Simulation summary

With PET-MAD-S 1.6 (machine-learned potential), we obtain for La₂Sc₂Si₂N (#139) an isotropic shear modulus μ (Hill approximation) of 34.53 GPa, a VRH Young's modulus of 89.05 GPa, an elastic stiffness coefficient c11 of 152.0 GPa, an elastic stiffness coefficient c12 of 53.90 GPa, an elastic stiffness coefficient c13 of 36.91 GPa and an elastic stiffness coefficient c33 of 96.04 GPa. With PET-OMat-S (machine-learned potential), we obtain for Li₂CaSe₂ (#164) an isotropic shear modulus μ (Hill approximation) of 28.30 GPa, a VRH Young's modulus of 68.81 GPa, an elastic stiffness coefficient c11 of 77.19 GPa, an elastic stiffness coefficient c12 of 21.50 GPa, an elastic stiffness coefficient c13 of 22.72 GPa and an elastic stiffness coefficient c33 of 75.00 GPa. Calculations on Sr₃Ga₃Ge₂SbO₁₄ (#150) with SevenNet-l3i5 (machine-learned potential) yield an isotropic shear modulus μ (Hill approximation) of 40.52 GPa, a VRH Young's modulus of 106.2 GPa, an elastic stiffness coefficient c11 of 133.5 GPa, an elastic stiffness coefficient c12 of 64.94 GPa, an elastic stiffness coefficient c13 of 67.28 GPa and an elastic stiffness coefficient c33 of 180.5 GPa. Calculations on KCuF2 (R-3m) with PBEsol yield an isotropic shear modulus μ (Hill approximation) of 4.89 GPa, a VRH Young's modulus of 13.71 GPa, an elastic stiffness coefficient c11 of 22.89 GPa, an elastic stiffness coefficient c12 of 15.44 GPa and an elastic stiffness coefficient c13 of 26.09 GPa. With PBEsol, we obtain for VMo₂Mn (#216) an isotropic shear modulus μ (Hill approximation) of 121.8 GPa, a VRH Young's modulus of 316.6 GPa, an elastic stiffness coefficient c11 of 486.2 GPa, an elastic stiffness coefficient c12 of 152.4 GPa, an elastic stiffness coefficient c44 of 98.42 GPa and a Hill-averaged Poisson ratio of 0.300. With LDA, we obtain for Ba₂TiPtO₆ (#225) an isotropic shear modulus μ (Hill approximation) of 106.1 GPa, a VRH Young's modulus of 270.2 GPa, an elastic stiffness coefficient c11 of 347.4 GPa, an elastic stiffness coefficient c12 of 124.3 GPa and an elastic stiffness coefficient c44 of 102.7 GPa. With PET-MAD-S 1.6 (machine-learned potential), we obtain for Ga₃AlBSb₅ (#44) an isotropic shear modulus μ (Hill approximation) of 36.30 GPa, a VRH Young's modulus of 89.84 GPa, a Hill-averaged Poisson ratio of 0.237, an estimated Vickers hardness (empirical correlation) of 5.481 GPa, a longitudinal acoustic velocity (polycrystalline average) of 4.444 km s⁻¹ and a transverse wave speed c_T in a polycrystalline solid of 2.607 km s⁻¹. With PET-MAD-S 1.6 (machine-learned potential), we obtain for ZrW2N3 (R32) an isotropic shear modulus μ (Hill approximation) of 185.5 GPa, a VRH Young's modulus of 461.9 GPa, an elastic stiffness coefficient c11 of 540.6 GPa, an elastic stiffness coefficient c12 of 174.6 GPa, an elastic stiffness coefficient c13 of 163.7 GPa and an elastic stiffness coefficient c33 of 639.4 GPa. With r²SCAN+rVV10, we obtain for Te2O2I7Br (P1) an isotropic shear modulus μ (Hill approximation) of 5.32 GPa, a VRH Young's modulus of 13.69 GPa and a Hill-averaged Poisson ratio of 0.287. Calculations on Zn₃GaAlS₆ (#160) with PBEsol yield an isotropic shear modulus μ (Hill approximation) of 28.05 GPa, a VRH Young's modulus of 74.33 GPa, an elastic stiffness coefficient c11 of 113.7 GPa, an elastic stiffness coefficient c12 of 58.46 GPa, an elastic stiffness coefficient c13 of 44.38 GPa and an elastic stiffness coefficient c33 of 115.0 GPa. With PBEsol, we obtain for Cs₂Ca₂AsSb (#99) an isotropic shear modulus μ (Hill approximation) of 10.33 GPa, a VRH Young's modulus of 26.35 GPa, an elastic stiffness coefficient c11 of 40.82 GPa, an elastic stiffness coefficient c12 of 6.35 GPa and an elastic stiffness coefficient c13 of 12.86 GPa. With PBEsol, we obtain for CsKWO2F4 (Cm) an isotropic shear modulus μ (Hill approximation) of 6.72 GPa, a VRH Young's modulus of 17.46 GPa, a highest Gamma-point phonon wavenumber of the calculated cell of 858.2 1/cm, an energy of mixing ΔE_mix (reference states: Cs₂WO₂F₄ and K₂WO₂F₄, both in space group C2/m) of 8.965 meV atom⁻¹, a Hill-averaged Poisson ratio of 0.300 and a longitudinal acoustic velocity (polycrystalline average) of 2.227 km s⁻¹. With PET-OMat-S (machine-learned potential), we obtain for CdAl4As4Te (R3m) an isotropic shear modulus μ (Hill approximation) of 31.02 GPa, a VRH Young's modulus of 79.20 GPa, an elastic stiffness coefficient c11 of 106.3 GPa, an elastic stiffness coefficient c12 of 36.86 GPa, an elastic stiffness coefficient c13 of 30.84 GPa and an elastic stiffness coefficient c33 of 122.7 GPa. Calculations on monoclinic HfO2 (P21/c) (at 6 GPa) with PBEsol yield an isotropic shear modulus μ (Hill approximation) of 109.7 GPa, a VRH Young's modulus of 276.3 GPa, a Hill-averaged Poisson ratio of 0.260, a longitudinal acoustic velocity (polycrystalline average) of 5.622 km s⁻¹ and a transverse wave speed c_T in a polycrystalline solid of 3.204 km s⁻¹. As measured, HfO2 (P21/c) at ambient pressure has a shear modulus of 109.2 GPa (powder, sonic resonance at room temperature). As measured, HfO2 (monoclinic, P21/c) at ambient pressure has a Young's modulus of 240 GPa (298 K). As measured, HfO2 (phase not stated) at ambient pressure has a Poisson's ratio of 0.2. With PET-OMAD-S (machine-learned potential), we obtain for In3Ga2AsSb4 (R3m) an isotropic shear modulus μ (Hill approximation) of 21.71 GPa, a VRH Young's modulus of 55.98 GPa, an elastic stiffness coefficient c11 of 76.32 GPa, an elastic stiffness coefficient c12 of 28.50 GPa, an elastic stiffness coefficient c13 of 25.71 GPa and an elastic stiffness coefficient c33 of 85.68 GPa. With PET-MAD-S 1.6 (machine-learned potential), we obtain for Zr5Nb3Pd2 (Amm2) an isotropic shear modulus μ (Hill approximation) of 23.60 GPa, a VRH Young's modulus of 65.76 GPa, a highest Gamma-point phonon wavenumber of the calculated cell of 222.3 1/cm, a Hill-averaged Poisson ratio of 0.393, a longitudinal acoustic velocity (polycrystalline average) of 4.111 km s⁻¹ and a transverse wave speed c_T in a polycrystalline solid of 1.724 km s⁻¹. Calculations on NaCd₂GaO₄ (#121) with MACE-MPA-0 (machine-learned potential) yield an isotropic shear modulus μ (Hill approximation) of 24.02 GPa, a VRH Young's modulus of 65.32 GPa, an elastic stiffness coefficient c11 of 118.1 GPa, an elastic stiffness coefficient c12 of 65.22 GPa, an elastic stiffness coefficient c13 of 72.09 GPa and an elastic stiffness coefficient c33 of 74.30 GPa. With MACE-MPA-0 (machine-learned potential), we obtain for CaPtLi₂ (#123) an isotropic shear modulus μ (Hill approximation) of 20.18 GPa, a VRH Young's modulus of 51.36 GPa, an elastic stiffness coefficient c11 of 76.91 GPa, an elastic stiffness coefficient c12 of 53.57 GPa, an elastic stiffness coefficient c13 of 16.57 GPa and an elastic stiffness coefficient c33 of 44.07 GPa. With PBEsol, we obtain for Cd₂Hg₂S₃Te (#7) an isotropic shear modulus μ (Hill approximation) of 15.34 GPa, a VRH Young's modulus of 42.08 GPa, a highest Gamma-point phonon wavenumber of the calculated cell of 280.4 1/cm, an energy of mixing ΔE_mix (reference states: Hg₄S₃Te and Cd₄S₃Te, both in space group Pmn21) of 3.879 meV atom⁻¹, a Hill-averaged Poisson ratio of 0.371 and a longitudinal acoustic velocity (polycrystalline average) of 3.391 km s⁻¹. Calculations on V₂WTa₂ (#166) with SevenNet-l3i5 (machine-learned potential) yield an isotropic shear modulus μ (Hill approximation) of 43.54 GPa, a VRH Young's modulus of 122.7 GPa, an elastic stiffness coefficient c11 of 278.8 GPa, an elastic stiffness coefficient c12 of 189.5 GPa, an elastic stiffness coefficient c13 of 199.3 GPa and an elastic stiffness coefficient c33 of 286.3 GPa. Calculations on Y₂TeH₄ (#166) with MACE-MPA-0 (machine-learned potential) yield an isotropic shear modulus μ (Hill approximation) of 52.44 GPa, a VRH Young's modulus of 127.7 GPa, an elastic stiffness coefficient c11 of 161.0 GPa, an elastic stiffness coefficient c12 of 40.62 GPa, an elastic stiffness coefficient c13 of 27.31 GPa and an elastic stiffness coefficient c33 of 166.5 GPa. Calculations on Hf₃ZrCN₃ (#221) with SevenNet-l3i5 (machine-learned potential) yield an isotropic shear modulus μ (Hill approximation) of 134.5 GPa, a VRH Young's modulus of 344.2 GPa, an elastic stiffness coefficient c11 of 496.8 GPa, an elastic stiffness coefficient c12 of 142.5 GPa, an elastic stiffness coefficient c44 of 111.7 GPa and a Hill-averaged Poisson ratio of 0.280. Calculations on Ge₄SSeTe₂ (#166) with LDA yield an isotropic shear modulus μ (Hill approximation) of 49.63 GPa, a VRH Young's modulus of 118.4 GPa, an elastic stiffness coefficient c11 of 127.2 GPa, an elastic stiffness coefficient c12 of 27.08 GPa, an elastic stiffness coefficient c13 of 41.32 GPa and an elastic stiffness coefficient c33 of 104.9 GPa. Calculations on BaLaZn₄ (#191) with PET-OMat-S (machine-learned potential) yield an isotropic shear modulus μ (Hill approximation) of 11.65 GPa, a VRH Young's modulus of 31.41 GPa, an elastic stiffness coefficient c11 of 62.79 GPa, an elastic stiffness coefficient c12 of 24.55 GPa, an elastic stiffness coefficient c13 of 22.07 GPa and an elastic stiffness coefficient c33 of 49.26 GPa.